Simulation summary

LDA gives ordered Mg0.5Cd0.5Cl2 (C2/m, No. 12) a calculated minimum direct band gap of 3.772 eV. GGA-PBEsol gives the (10-10) surface plane of Ga<sub>2</sub>InScO<sub>6</sub> (P-3m1) (5.7 Å thick film) a calculated minimum direct band gap of 2.187 eV. r2SCAN+D3(BJ) predicts that a two-dimensional crystal of Bi<sub>5</sub>SbTe<sub>9</sub> (Cm) (2-layer slab) has a calculated minimum direct band gap of 0.842 eV. In the lab, BN (hexagonal (layered), P63/mmc) shows a smallest direct gap of 6.42 eV (film, 300 K, photocurrent excitation spectroscopy). HSE gives c-BN a calculated minimum direct band gap of 10.61 eV. Measurements on bulk MgSiAs2 (I-42d) find a band gap of 1.83 eV. HSEsol predicts that the (110) surface plane of chalcopyrite MgSiAs<sub>2</sub> (6.3 Å thick film) has a calculated minimum direct band gap of 0.968 eV. HSE06@PBE predicts that AlCl3 (C2/m) has a calculated minimum direct band gap of 6.716 eV. In the lab, HfO2 (phase not stated) shows a smallest direct gap of 5.9 eV. HSE06@PBE gives t-HfO<sub>2</sub> a calculated minimum direct band gap of 6.606 eV. PBE+D3 predicts that the (010) surface of Cd4S3Se (Cm) (4.2 Å film) has a calculated minimum direct band gap of 2.522 eV. Experimentally, bulk CdSe (sphalerite, F-43m) has a band gap of 1.7 eV (300 K, direct). GGA-PBEsol gives the (110) surface plane of cubic CdSe (F-43m) (8.6 Å thick film) a calculated minimum direct band gap of 1.354 eV. PBE0 predicts that AlIn<sub>4</sub>P<sub>3</sub>Sb<sub>2</sub> (R3m) has a calculated minimum direct band gap of 0.674 eV. PBE0@PBE gives the (100) surface plane of ZnLiKS<sub>2</sub> (I-4m2) (7.8 Å thick film) a calculated minimum direct band gap of 4.475 eV. PBE0@PBE gives the (001) surface plane of scheelite-type NaO<sub>4</sub>I (5.9 Å thick film) a calculated minimum direct band gap of 5.395 eV. WC gives the (11-20) surface plane of Cd<sub>2</sub>CaAs<sub>2</sub> (P-3m1) (6.6 Å thick film) a calculated minimum direct band gap of 0.306 eV. GGA-PBE predicts that the (11-20) surface plane of ZnMg<sub>3</sub>O<sub>4</sub> (R-3m) (6.0 Å thick film) has a calculated minimum direct band gap of 1.439 eV. GGA-PBE gives a two-dimensional crystal of PtS<sub>2</sub> (P-3m1) (2-layer slab) a calculated minimum direct band gap of 1.245 eV. HSE06@PBE gives Ga2AlP3 (P3m1) a calculated minimum direct band gap of 2.601 eV.